The (110) surface of CaF6He2Zr [Fm-3m] (9.0 Å thick layer) was studied in HSE12, where its computed smallest direct gap equals 7.878 eV.
Within N12-SX, the (10-10) surface of α-uranic oxide [P-3m1] (19.5 Å thick layer) is found to have a computed smallest direct gap of 3.690 eV. Measurements on bulk UO3 (P21) find a band gap of 2.17 eV (experimental value quoted from Idriss).
Within HSE12s, the (110) surface of Ag2GeS2Se [Cmc21] (6.0 Å film) is found to have a computed smallest direct gap of 2.895 eV.
The (110) surface of BaHfWN4 [P21/m] (7.9 Å film) was studied in r²SCAN, where its computed smallest direct gap equals 2.188 eV.
Within TASK, tetragonal antiperovskite ClHLi2O is found to have a computed smallest direct gap of 8.208 eV.
Nb2Co2GaSb [I-42d] was studied in HSE06, where its computed smallest direct gap equals 1.257 eV.
Within r²SCAN, the (110) surface of BeCdSe2 [I-42d] (4.0 Å film) is found to have a computed smallest direct gap of 3.120 eV.
The (100) surface of AsGa3NP [Imm2] (7.4 Å thick layer) was studied in MGGAC, where its computed smallest direct gap equals 0.732 eV.
Within HSEsol, Ba2MgBi2 [Cmc21] is found to have a computed smallest direct gap of 0.885 eV and a hole mass (harmonic mean over directions) of 0.233 m_e.
The (010) surface of CdMg2O4Zn [Cm] (5.0 Å thick layer) was studied in HSE06, where its computed smallest direct gap equals 3.221 eV.
Within r²SCAN, the (010) surface of AsPRh [P2_1/c] (11.8 Å thick layer) (remark: doubtful: the gap is so narrow that the bands may be crossed or inverted) is found to have a computed smallest direct gap of 0.190 eV.
ordered Rb0.5K0.5C [Pnma] was studied in SCAN+rVV10, where its computed smallest direct gap equals 4.136 eV.
The (11-20) surface of ordered AlP0.2Sb0.8 [R3m] (8.5 Å thick layer) was studied in N12, where its computed smallest direct gap equals 1.183 eV.
The (110) surface of Cs2In2As2O [C2/m] (12.1 Å film) was studied in HSE06, where its computed smallest direct gap equals 1.605 eV.
The (11-20) surface of HgS2Zr [R-3m] (3.6 Å thick layer) was studied in GW (G0W0@r2SCAN), where its computed smallest direct gap equals 4.301 eV.
Within PBEsol, the (010) surface of α-Li2IrO3 [C2/m] (12.6 Å film) (remark: doubtful: the gap is so narrow that the bands may be crossed or inverted) is found to have a computed smallest direct gap of 0.088 eV. In experiments on bulk Li2IrO3 (C2/m), the band gap is 0.34 eV (optical conductivity onset).